DFT results

- CoFeTi<sub>2</sub>Sb<sub>2</sub> [R3m, rhombohedral], neutral antimony-site vacancy (VSb) (next to 1 Co and 3 Fe), 24-atom simulation cell, with respect to the elemental phases: SevenNet-0 (machine-learned potential) formation energy 3.24 eV
- Ca<sub>8</sub>As<sub>5</sub>P [I-4, tetragonal]: r2SCAN electronic DOS in a window of about ±0.4 eV centered on the Fermi energy 0.643 states/eV per atom
- Sn2GeSi [I-42d], (110) surface, 8.6 Å film, hydrogen-capped: HSE06 calculated E<sub>gap</sub> 1.55 eV
- MoNb<sub>3</sub>S<sub>7</sub>Se [R3m, rhombohedral], neutral sulfur-site vacancy (VS) (site 4 of 7), supercell of 36 atoms: rVV10 electronic DOS in a window of about ±0.4 eV centered on the Fermi energy 0.541 states/eV per atom
- RuN2 [Pnnm]: HSEsol electronic DOS in a window of about ±0.4 eV centered on the Fermi energy 0.246 states/eV per atom
- Ga<sub>2</sub>In<sub>3</sub>P<sub>5</sub> [Imm2, orthorhombic]: r2SCAN+D3(BJ)-ATM E<sub>f</sub> -0.41 eV per atom
- hexagonal WSi2 [P6222]: r2SCAN average volume per atom 13.4 A^3/atom; vs lab value: WSi2 (I4/mmm): volume 13.48 Å³/atom (diffraction)
- Li<sub>2</sub>KSb, (010) slab, thickness: approx. 14 Å, indexing: ordered cell, substitution: In for outermost Li: HISS+SOC VBM depth below vacuum 4.35 eV
- HgSrAs<sub>2</sub>O<sub>7</sub> [P-1, triclinic], sulfur dopant on an oxygen site (SO) (site 3 of 7), S doping level: 7.14%: evGW0@r2SCAN calculated largest energy gap near the Fermi level 3.392 eV, calculated energy separation between the highest filled and lowest empty states 3.392 eV
- Pd<sub>4</sub>PtMg(100) surface [Cmmm, orthorhombic], 3.9 Å thick: r2SCAN average distance from each atom to its closest neighbor 2.677 angstrom, extent of the slab's atomic coordinates along the surface normal 2.536 angstrom, shortest interatomic contact 2.664 angstrom
- BaCaSn2O6 [Pmn21], S substituting for O (site 1 of 4), 1 in 24: PBEsol a 8.276 angstrom, cell parameter along the b axis 5.770 angstrom, length of lattice vector c 5.751 angstrom, ⟨d<sub>NN</sub>⟩ (dopant site, 2-fold coordination) 2.364 angstrom, change in cell volume per atom 3.200 %
- AgYS<sub>2</sub>(100) surface [P2/m, monoclinic], 19.4 Å thick: HISS calculated minimum direct energy gap 3.500 eV